DFT results

cubic VCr<sub>2</sub> in Fd-3m was studied in WC, where its volume equals 12 Å³/atom.
Within r2SCAN, hexagonal rubidium iodide in P6<sub>3</sub>/mmc is found to have a volume of 51 Å³/atom. As measured, RbI (Fm-3m) has a volume of 49.47 Å³/atom (diffraction).
orthorhombic CaSn<sub>2</sub>Se<sub>2</sub>S in Amm2 was studied in PET-OMat-S (machine-learned potential), where its volume equals 27 Å³/atom.
Within r²SCAN+D4, spinel zinc indate is found to have a volume of 13 Å³/atom.
CuHg2GaTe4 in I-42m was studied in PET-OMat-S (machine-learned potential), where its volume equals 32 Å³/atom.
Within HSE06, wolframite-type magnesium molybdate (at 6 GPa) is found to have a volume of 10 Å³/atom. Measurements on MgMoO4 (C2/m) at ambient pressure find a volume of 13.23 Å³/atom (293 K, diffraction).
tetragonal Ti<sub>3</sub>GeO<sub>8</sub> in P-4m2 was studied in PBEsol, where its volume equals 11 Å³/atom.
Ni9CuAg2 in C2/m was studied in HSEsol (remark: doubtful: the cell isn't fully relaxed), where its volume equals 12 Å³/atom.
Within r2SCAN, tetragonal Pt<sub>5</sub>Pd in P4/mmm is found to have a volume of 15 Å³/atom.
Within PBEsol, FrCs4HBr4 in I4/m (+1.5% uniaxial strain along [100]) is found to have a volume of 45 Å³/atom.
orthorhombic trifluoroarsine in Pna2<sub>1</sub> (at 4.5 GPa) was studied in PET-MAD-S 1.6+D3(BJ) (machine-learned potential), where its volume equals 13 Å³/atom.
Within vdW-DF, rhombohedral MgZnO<sub>2</sub> in R3m (at 2 GPa) is found to have a volume of 13 Å³/atom.
rhombohedral In<sub>3</sub>Al<sub>4</sub>P<sub>4</sub>As<sub>3</sub> in R3m (at 2 GPa) was studied in r²SCAN+D4, where its volume equals 23 Å³/atom.
trigonal Ga<sub>8</sub>TeSe<sub>7</sub> in P3m1 (-1.5% uniaxial strain along [11-20]) was studied in rVV10, where its volume equals 26 Å³/atom.
Within LDA, black P in Cmce is found to have a volume of 18 Å³/atom. In experiments on it, the volume is 19.03 Å³/atom (293 K, diffraction).
In2PSb in R3m was studied in LDA, where its volume equals 29 Å³/atom.
Within PBEsol, rhombohedral Al<sub>7</sub>N<sub>4</sub>Sb<sub>3</sub> in R3m is found to have a volume of 16 Å³/atom.
Within TM, tetragonal SrRh<sub>2</sub>Sn<sub>2</sub> in I4/mmm is found to have a volume of 22 Å³/atom.
InGa4P4Sb in Cm was studied in HSE06, where its volume equals 23 Å³/atom.
trigonal GaIn<sub>3</sub>As<sub>4</sub> in P-3m1 was studied in PBEsol, where its volume equals 22 Å³/atom.
Within r2SCAN, RbGeO6I in P312 is found to have a volume of 16 Å³/atom.
orthorhombic columbium in Fddd (at 3 GPa) was studied in HSE06, where its volume equals 18 Å³/atom. Experimentally, Nb (Im-3m) at ambient pressure has a volume of 18.56 Å³/atom (diffraction).
orthorhombic MgLa<sub>2</sub> in Cmcm (-1% biaxial strain in the (001) plane) was studied in PBEsol, where its volume equals 31 Å³/atom.
monoclinic GaB<sub>3</sub>As<sub>2</sub>BiSb in Cm was studied in PBEsol, where its volume equals 19 Å³/atom.
orthorhombic Al<sub>3</sub>BP<sub>3</sub>As in Pmm2 (-0.5% biaxial strain in the (001) plane) was studied in r2SCAN, where its volume equals 18 Å³/atom.
Within PET-OMAD-S (machine-learned potential), tetragonal thallium thiogallate in I4/mcm is found to have a volume of 24 Å³/atom.
Within PBEsol, Nb3CrC4 in Pm-3m (+2% biaxial strain in the (001) plane) is found to have a volume of 11 Å³/atom.
Within HSE06, tetragonal Fe<sub>2</sub>AlSi in P4/mmm (-3.6% biaxial strain in the (100) plane) is found to have a volume of 10 Å³/atom.
Within r2SCAN, monoclinic Sr<sub>4</sub>O<sub>3</sub>F<sub>2</sub> in C2/m is found to have a volume of 19 Å³/atom.
Within rVV10, rhombohedral CaSr<sub>2</sub>Br<sub>6</sub> in R-3m is found to have a volume of 35 Å³/atom.
Within optB86b-vdW, orthorhombic Zn<sub>2</sub>CdSe<sub>2</sub>Te in Cmc2<sub>1</sub> is found to have a volume of 27 Å³/atom.
cubic Rb<sub>2</sub>LiYCl<sub>6</sub> in Fm-3m was studied in mBEEF, where its volume equals 28 Å³/atom.